Computed values

Within hybrid DFT (HSE06), RbMgCuTe2 (space group I-4m2) (+2% uniaxial strain along [110]) is found to have an atomic volume of 30.7 Å³/atom. Ir4CuAl3 (space group Pmmm) (at 1.5 GPa) was studied in MACE-MPA-0 (machine-learned potential), where its atomic volume equals 13.4 Å³/atom. Within SevenNet-l3i5 (machine-learned potential), TiRuAl3 (space group P3m1) is found to have an atomic volume of 16.7 Å³/atom. Within SevenNet-0 (machine-learned potential), Fe2CoNiGe8 (space group Immm) (-0.8% biaxial strain in the (010) plane) is found to have an atomic volume of 16.9 Å³/atom. Within DFT-PBEsol, Mg2Hg2SeTe3 (space group R3m) (remark: doubtful: it relaxed to a cell whose proportions differ from the given one's by over 8%) is found to have an atomic volume of 32.4 Å³/atom. Within r2SCAN+rVV10, Sn3Si3C4Ge2 (space group P3m1) (at 1 GPa) is found to have an atomic volume of 16.5 Å³/atom. Within DFT (r2SCAN), NbVInC (space group P-3m1) is found to have an atomic volume of 14.6 Å³/atom. Within hybrid DFT (HSE06), Mg3Sc2O6 (space group R3m) is found to have an atomic volume of 12.1 Å³/atom. Within hybrid DFT (HSE06), Sc4BiSe3 (space group I4/mmm) is found to have an atomic volume of 21.9 Å³/atom. Within r2SCAN+D3(BJ), Ag2Se3 (space group R-3m) is found to have an atomic volume of 20.3 Å³/atom. Within MACE-MPA-0+D3(BJ) (machine-learned potential), Hg7Se6Te (space group R3m) is found to have an atomic volume of 30.5 Å³/atom. Within DFT-PBEsol, Ti3Ru5 (space group P4/mmm) is found to have an atomic volume of 14.1 Å³/atom. Sr2Hg2InGa5 (space group C2) was studied in PET-OMat-S (machine-learned potential), where its atomic volume equals 24.5 Å³/atom. Au5Ga3 (space group P4/mmm) was studied in MACE-MPA-0 (machine-learned potential), where its atomic volume equals 18.0 Å³/atom. Within hybrid DFT (HSE06), PtNi2CuAl4 (space group P4mm) is found to have an atomic volume of 12.8 Å³/atom. Within PET-OMat-S (machine-learned potential), Sn6S5 (space group C2/m) is found to have an atomic volume of 25.3 Å³/atom. In experiments on BaGe2 (I41/amd), the volume is 27.93 Å³/atom (diffraction). Within DFT (r2SCAN), BaGe2 (space group P6/mmm) is found to have an atomic volume of 28.3 Å³/atom. As measured, C24H16S2 (P21/c) at ambient pressure has a volume of 10.14 Å³/atom (293 K, diffraction). Within r2SCAN+D3(BJ)-ATM, C24H16S2 (space group P21/c) (at 1 GPa) is found to have an atomic volume of 9.1 Å³/atom. Within DFT-PBEsol, CoNi7 (space group Fm-3m) (-1.5% biaxial strain in the (001) plane) is found to have an atomic volume of 10.2 Å³/atom. Within DFT (r2SCAN), FeRh5Ni2 (space group I4/mmm) is found to have an atomic volume of 13.0 Å³/atom. In2Al5P5Sb2 (space group R3m) (+3% uniaxial strain along [11-20]) was studied in DFT-PBEsol, where its atomic volume equals 24.5 Å³/atom. In the lab, BaTiO3 (Amm2) shows a volume of 12.85 Å³/atom (diffraction). Within WC, BaTiO3 (space group Amm2) is found to have an atomic volume of 12.8 Å³/atom. VHfCN (space group R3m) (+0.75% uniaxial strain along [1-100]) was studied in PET-MAD-S 1.6 (machine-learned potential), where its atomic volume equals 10.4 Å³/atom. CuAuSn6 (space group R-3) was studied in DFT (r2SCAN), where its atomic volume equals 24.4 Å³/atom.